Calculated properties

TiP2Se6 (R3) / r²SCANh / cell volume per atom 27.3 A^3/atom
Cu2ScAlO4 (P3) / r2SCAN / calculated direct gap Eg^dir 1.19 eV
La4Sb3As (Pm-3m) / r²SCAN with spin-orbit coupling / electronic band gap (r2SCAN meta-GGA, SOC included) 0.00 eV
Cu3FeIn2Te6 (P-4m2) / r²SCAN+rVV10 / calculated band-gap energy 0.42 eV
Al3SiP2 (P-3m1) / a learned potential, on a structure that the potential relaxed and DFT didn't / mean atomic volume of the structure optimised with a machine-learned potential and not with DFT 20.66 A^3/atom / MLIP formation energy (MLIP-relaxed structure, no DFT relaxation) -0.266 eV atom⁻¹ / MLIP energy above competing phases (MLIP-relaxed structure, no DFT relaxation) 244 meV/atom
Zr2Ti6CrMn6Fe9 (R-3m) / r2SCAN / total magnetic moment per atom 1.00 Bohr magnetons per atom
Ti2O3(SO4) (I4/mcm) / r²SCAN+rVV10 / crystallographic density Dx 3.47 g/cm³ / formation energy with respect to competing phases 208 meV/atom / energy of cohesion 5.68 eV atom⁻¹
LaVAl2 (C2/m) / r2SCAN / maximum local moment m_max 2.09 Bohr magnetons / magnetic polarization J 0.03 T / magnitude of the spin polarisation of the Fermi-level density of states 8 %
Fe2O3 (P63/mmc) / r²SCAN+U / cell volume per atom 10.7 A^3/atom [lab value: Fe2O3 (R-3c): volume = 10.06 Å³/atom (diffraction)]
Nb3P4 (C2) / r²SCAN+rVV10 / total magnetic moment per atom 0.00 Bohr magnetons per atom
Ge2Si2Te3 (R-3m) / optB86b-vdW / cell volume per atom 26.8 A^3/atom
Ta2Fe6C (I4/mmm) / r2SCAN / cell volume per atom 12.6 A^3/atom
FeMoO3 (C2/m) / r²SCANh / calculated band-gap energy 0.96 eV
Sc2Ta3Ir5 (Cmcm) / r2SCAN / cell volume per atom 16.5 A^3/atom
Lu2CuFeO5 (P-6m2) / r²SCAN+U / cell volume per atom 13.2 A^3/atom
Pd3B2 (Pmn2_1) / r2SCAN / formation energy from the elements -0.20 eV atom⁻¹